compound  space group  observed  theory  remark  result
CsBaSb  Pnma  -  r2SCAN meta-GGA  -  volumetric mass density 4.46 g/cm³; E_compound − E_competing phases -52 meV/atom; cohesive energy (E_coh) 2.77 eV atom⁻¹
Mn2Co2Ga3  I4/mmm  -  r2SCAN meta-GGA  -  cell volume per atom 13 Å³/atom
GdBa2Cl7  P2_1/c, #14  -  r²SCAN+rVV10  -  G 16 GPa; Young's modulus of elasticity 42 GPa
manganese fluorosilicate  R-3, #148  -  HSE06 hybrid DFT  -  cell volume per atom 13 Å³/atom
Sr4FeOSe4  R-3m  -  r2SCAN meta-GGA  -  E_f -2.1 eV atom⁻¹
Cu3TlSe2  C2/m, #12  -  r2SCAN meta-GGA  -  E_f -0.2 eV atom⁻¹
RhCsF4  I4/mcm, #140  -  r2SCAN meta-GGA  -  net spin moment 0.0 μ_B/atom
Rb2SbCl6  P4/mmm, #123  -  HSE06 hybrid DFT  -  calculated bandgap 0.2 eV
PdCu2Cl6  P-31m, #162  -  r2SCAN meta-GGA  -  volumetric mass density 4.27 g/cm³; E_compound − E_competing phases 87 meV/atom; cohesive energy (E_coh) 2.82 eV atom⁻¹; density of states at the Fermi level 0.28 per eV per atom
RuAcO3  Pm-3m, #221  -  r2SCAN meta-GGA  the magnetic order is undecided  net spin moment 0.0 μ_B/atom
CoKO2  I-42d, #122  CoKO2 (tetragonal, P4/nmm): density = 3.65 g/cm³ (powder, directly measured, not X-ray density)  r2SCAN meta-GGA  -  volumetric mass density 3.70 g/cm³; cohesive energy (E_coh) 4.27 eV atom⁻¹
Li2MgTi2O6  C2/m  -  r2SCAN meta-GGA  -  cell volume per atom 10 Å³/atom
ThPbF6  I4_1/a, #88  -  r²SCAN+rVV10  -  E_f -3.6 eV atom⁻¹
potassium cyanide  Imm2, #44  -  HSE06 hybrid DFT  -  calculated bandgap 7.2 eV
BiCaNa  F-43m, #216  -  r2SCAN meta-GGA  -  cell volume per atom 35 Å³/atom
Co7Y2  R-3m, #166  -  r2SCAN meta-GGA  -  cell volume per atom 14 Å³/atom
ScKS2  R-3m, #166  -  r2SCAN meta-GGA  -  volumetric mass density 2.68 g/cm³; E_compound − E_competing phases -87 meV/atom; cohesive energy (E_coh) 4.72 eV atom⁻¹
ordered Cs0.5Na0.5O  Pmmn, #59  -  r2SCAN meta-GGA  the crystal is unstable  ΔE for O2 release 0.70 eV per molecule
ScCsCl3  P6_3/mmc, #194  volume = 28.28 Å³/atom (diffraction)  r2SCAN meta-GGA  -  cell volume per atom 29 Å³/atom
Ga4B9N9Se4  R-3m, #166  -  HSE06 hybrid DFT  -  calculated bandgap 2.9 eV
Cu3I2Cl  Cc, #9  -  HSE06+D3  -  calculated bandgap 2.6 eV
HgBiF5  P3m1, #156  -  HSE06 hybrid DFT  -  calculated bandgap 2.9 eV
CaZrF6  P42/m  -  r²SCAN+rVV10  -  calculated bandgap 7.3 eV
CoO(OH)  R3m  -  r2SCAN meta-GGA  -  net spin moment 0.0 μ_B/atom